How well do first-principles methods describe high-temperature cubic Ni3Sn?

### Volume
| source | value | notes |
|---|---|---|
| SevenNet-l3i5 (machine-learned potential) | 12.98 Å³/atom | calculated |
| PW91 | 13.11 Å³/atom | calculated |
| DFT-PBE | 13.08 Å³/atom | calculated |
| OFR2 | 12.5 Å³/atom | calculated |
| WC | 12.54 Å³/atom | calculated |
| PET-OMat-S (machine-learned potential) | 12.98 Å³/atom | calculated |
| DFT (LDA) | 12.06 Å³/atom | calculated |
| r²SCAN-L | 12.85 Å³/atom | calculated |
| optB88-vdW | 13.04 Å³/atom | calculated |
| MACE-MPA-0 (machine-learned potential) | 13 Å³/atom | calculated |
| LAK | 13.23 Å³/atom | calculated |
| DFT-r2SCAN | 12.6 Å³/atom | calculated |
| SCAN | 12.48 Å³/atom | calculated |
| DFT-PBEsol | 12.49 Å³/atom | calculated |
| experiment | 13.37 Å³/atom | diffraction |

### Lattice constant a
| source | value | notes |
|---|---|---|
| DFT-PBEsol | 5.846 Å | calculated |
| DFT-r2SCAN | 5.869 Å | calculated |
| DFT-PBE | 5.937 Å | calculated |
| experiment | 5.98 Å | Fe3Al type (D0_3) |